compound; space group; system; method; result; lab value
SrNiGe3; Fmm2; -; r2SCAN; "lattice parameter a 6.172 Å; b 6.174 Å; unit cell dimension c 9.965 Å; theoretical density 6.370 g/cc; average nearest-neighbor distance 2.546 Å; average distance from Ge to its 4 nearest neighbors 2.584 Å"; -
tetragonal Nb3W4Mo; P4/mmm, tetragonal; -; r2SCAN; "lattice parameter a 3.208 Å; unit cell dimension c 12.86 Å; theoretical density 13.93 g/cc; average nearest-neighbor distance 2.770 Å"; -
D022 TaNi3; I4/mmm; -1.2% biaxial strain in the (001) plane; r2SCAN; "lattice parameter a 3.556 Å; unit cell dimension c 7.502 Å; theoretical density 12.50 g/cc; average nearest-neighbor distance 2.514 Å; minimum distance from Ta to its nearest neighbors 2.514 Å; distance from Ta to its farthest first-shell neighbor 2.584 Å"; unstrained TaNi3 (I4/mmm): a = 3.627, c = 7.455 Å (diffraction)
TiMo2AlC2; P63/mmc; -; r2SCAN; "lattice parameter a 2.988 Å; unit cell dimension c 18.73 Å; theoretical density 6.666 g/cc; average nearest-neighbor distance 2.231 Å"; a = 2.997, c = 18.661 Å (powder XRD)